DFT results

When Si2N2O [Cmc21, no. 36] is calculated with DFT-PBEsol (remark: without LO-TO splitting), the ω_max(Γ) is 1053 1/cm.

When HfZrN2 [P-6m2, no. 187] is calculated with DFT-PBE (remark: without LO-TO splitting), the ω_max(Γ) is 631 1/cm.

We ran Stillinger-Weber (force field) on Zn4TeSe3 [P-43m, no. 215] (remark: without LO-TO splitting) and found that its ω_max(Γ) is 323 1/cm.

When KAgSiF6 [F-43m, no. 216] is calculated with PBE+D3(BJ) (remark: without LO-TO splitting), the ω_max(Γ) is 687 1/cm.

We ran DFT-PBE on rhombohedral BaTiO3 [R3m] (-1.2% biaxial strain in the (0001) plane) (remark: without LO-TO splitting) and found that its ω_max(Γ) is 540 1/cm. As measured, unstrained BaTiO3 (R3m) has a highest zone-centre phonon of 522 cm⁻¹ (single crystal, Raman scattering).

We ran DFT-PBE on PbGe7 [Pmm2] (remark: without LO-TO splitting) and found that its ω_max(Γ) is 261 1/cm.

We ran PET-OMat-S (machine-learned potential) on a sheet of GaS (+2.4% biaxial strain in its plane) (remark: without LO-TO splitting) and found that its ω_max(Γ) is 326 1/cm.

When CdZn4S4Se [R3m, no. 160] is calculated with MACE-MPA-0 (machine-learned potential) (remark: without LO-TO splitting), the ω_max(Γ) is 314 1/cm.

When InGaNAs [P3m1, no. 156] is calculated with PET-MAD-S 1.6+D3(BJ) (machine-learned potential) (remark: without LO-TO splitting), the ω_max(Γ) is 646 1/cm.

When AgAu2Pt [F-43m, no. 216] (on the lattice of AgAu2In) is calculated with DFT-PBEsol (remark: without LO-TO splitting), the ω_max(Γ) is 129 1/cm.

When Cd2ZnBr6 [P-3m1, no. 164] is calculated with PBE+D3(BJ) (remark: without LO-TO splitting), the ω_max(Γ) is 195 1/cm.

When HfGeO4 [P-4m2, no. 115] (on the lattice of HfSnO4) is calculated with SevenNet-l3i5 (machine-learned potential) (remark: without LO-TO splitting), the ω_max(Γ) is 635 1/cm.

When TlNaSn2I6 [P4/mmm] is calculated with DFT-PBEsol (remark: without LO-TO splitting), the ω_max(Γ) is 122 1/cm.

When IrPtAl2 [P4/mmm, no. 123] (+2% biaxial strain in the (001) plane) is calculated with DFT-PBE (remark: without LO-TO splitting), the ω_max(Γ) is 377 1/cm.

We ran DFT-PBE on vacancy-ordered double perovskite Cs2SnCl6 (remark: without LO-TO splitting) and found that its ω_max(Γ) is 281 1/cm. Experiment gives Cs2SnCl6 (Fm-3m) a highest zone-centre phonon of 308 cm⁻¹ (vacancy-ordered double perovskite, powder, Raman spectroscopy).

When rock-salt NbC is calculated with DFT (r2SCAN) (remark: without LO-TO splitting), the ω_max(Γ) is 511 1/cm. Experiment gives it a zone-centre TO phonon of 17 THz (zone-centre optical mode, TO and LO not distinguished).

When Nb2TiVO8 [Cmm2] is calculated with PET-OMat-S (machine-learned potential) (remark: without LO-TO splitting), the ω_max(Γ) is 752 1/cm.

We ran PBE+D3(BJ) on 3R-WS2 [R3m] (at 1 GPa) (remark: without LO-TO splitting) and found that its ω_max(Γ) is 435 1/cm. When WS2 (P63/mmc) is measured, the highest zone-centre phonon is 438 cm⁻¹ (at 300 K, by infrared reflectance, on a pressed pellet).

When InP (-1% biaxial strain in the (001) plane) is calculated with rev-vdW-DF2 (remark: without LO-TO splitting), the ω_max(Γ) is 294 1/cm. As measured, unstrained InP (zincblende, F-43m) has a highest zone-centre phonon of 308.2 cm⁻¹ (4.2 K, quoted from earlier work).

When a sheet of HfSSe (+0.8% uniaxial strain along a shortest lattice vector) is calculated with DFT-PBE (remark: without LO-TO splitting), the ω_max(Γ) is 305 1/cm.

We ran DFT (LDA) on Cs2InGaSe4 [I-42m, no. 121] (remark: without LO-TO splitting) and found that its ω_max(Γ) is 250 1/cm.

We ran DFT (LDA) on a sheet of ZrS2 (-0.75% uniaxial strain along a shortest lattice vector) (remark: without LO-TO splitting) and found that its ω_max(Γ) is 352 1/cm.

We ran DFT-PBE on HgCdSe2 [P3m1, no. 156] (at 1 GPa) (remark: without LO-TO splitting) and found that its ω_max(Γ) is 176 1/cm.

When LaFePtGa2 [I-4m2, no. 119] is calculated with MACE-MPA-0 (machine-learned potential) (remark: without LO-TO splitting), the ω_max(Γ) is 192 1/cm.

When Ge3Si [P-6m2] (-1% uniaxial strain along [0001]) is calculated with DFT-PBEsol (remark: without LO-TO splitting), the ω_max(Γ) is 459 1/cm.

When Cu2GaAlO4 [P-3m1, no. 164] is calculated with SevenNet-l3i5 (machine-learned potential) (remark: without LO-TO splitting), the ω_max(Γ) is 760 1/cm.

We ran MACE-MPA-0 (machine-learned potential) on Mg3BIn [Pm-3m, no. 221] (remark: without LO-TO splitting) and found that its ω_max(Γ) is 504 1/cm.

When a sheet of TaS2 is calculated with PET-OMat-S (machine-learned potential) (remark: without LO-TO splitting), the ω_max(Γ) is 392 1/cm.

We ran PET-OMAD-S (machine-learned potential) on VTiSi2 [Cmmm, no. 65] (remark: without LO-TO splitting) and found that its ω_max(Γ) is 397 1/cm.

When Al4P3As [Cm] is calculated with GFN1-xTB (tight binding) (remark: without LO-TO splitting), the ω_max(Γ) is 395 1/cm.

We ran PET-OMat-S (machine-learned potential) on La2PN [P4/mmm, no. 123] (remark: without LO-TO splitting) and found that its ω_max(Γ) is 262 1/cm.

We ran rSCAN on 2H-SiC [P63mc, no. 186] (+1.5% biaxial strain in the (0001) plane, other dimensions held) (remark: without LO-TO splitting) and found that its ω_max(Γ) is 831 1/cm. Experimentally, unstrained SiC (3-layer polytype, F-43m) has a highest zone-centre phonon of 795 cm⁻¹ (Raman).